{"compound": "CsO", "space_group": "Immm", "measured": "volume = 26.11 Å³/atom (diffraction)", "method": "PBEsol", "volume [Å³ per atom]": 25}
{"compound": "NaAlO2", "space_group": "P41212", "method": "SevenNet-0 (machine-learned potential)", "volume [Å³ per atom]": 13}